Simulation summary

1. barium metaantimonate (space group #12): r²SCAN average bond length from Sb to its 6 closest atoms 2.012 Å
2. CaTiN2 (space group #129): GGA-PBEsol frequency of the lowest Γ-point optical mode (negative values denote imaginary frequencies) 126.5 cm^-1
3. CaTl2Br4 (space group #12): SevenNet-l3i5 (machine-learned potential) Voigt–Reuss–Hill shear modulus 6.28 GPa, Hill Young's modulus EH 16.33 GPa, Hill-averaged Poisson ratio 0.300, polycrystalline longitudinal elastic wave velocity vl 2.083 km s⁻¹, transverse sound velocity vt of the polycrystalline aggregate 1.114 km s⁻¹, Debye temperature ΘD from the average sound velocity 112.2 K
4. Mo2Pd5Ir (space group #38), +3.38% [100]/[001] shear strain: AM05 D(E) averaged from about 0.2 eV below to about 0.2 eV above EF 0.774 states/eV per atom, ΔE vs. the undeformed cell 4.210 meV per atom, shearing stress 2.766 GPa
5. MoPt2Se4Te2 (space group #164): HISS magnetic moment per atom 0.3 μ_B/atom
6. Hf3TaC4 (space group P4/mmm): PET-MAD-S 1.6 (machine-learned potential) c44 137.3 GPa, Hill-averaged Poisson ratio 0.205, polycrystalline longitudinal elastic wave velocity vl 5.876 km s⁻¹, transverse sound velocity vt of the polycrystalline aggregate 3.579 km s⁻¹, Debye temperature ΘD from the average sound velocity 512.9 K
7. ordered Na0.5Li1.5SrO2 (space group #8): GGA-PBEsol enthalpy of formation -2.1 eV/atom
8. CaLaIr2Sn2 (space group #99): optB88-vdW D(E) averaged from about 0.4 eV below to about 0.4 eV above EF 0.591 states/eV per atom
9. KTaO3 (space group Pm-3m): LDA volume per atom 12 Å³/atom [measured: volume 12.69 Å³/atom (298 K, diffraction)]
10. ordered In0.5Al0.5S (space group #15): SG4 Voigt–Reuss–Hill shear modulus 11.50 GPa, Hill Young's modulus EH 29.77 GPa, Hill-averaged Poisson ratio 0.294, polycrystalline longitudinal elastic wave velocity vl 3.243 km s⁻¹, transverse sound velocity vt of the polycrystalline aggregate 1.751 km s⁻¹
11. BaCaCdSb2 (space group #36): SevenNet-0 (machine-learned potential) bulk modulus 30 GPa
12. Sc3TiZn4 (space group #123): WC D(E) averaged from about 0.2 eV below to about 0.2 eV above EF 0.968 states/eV per atom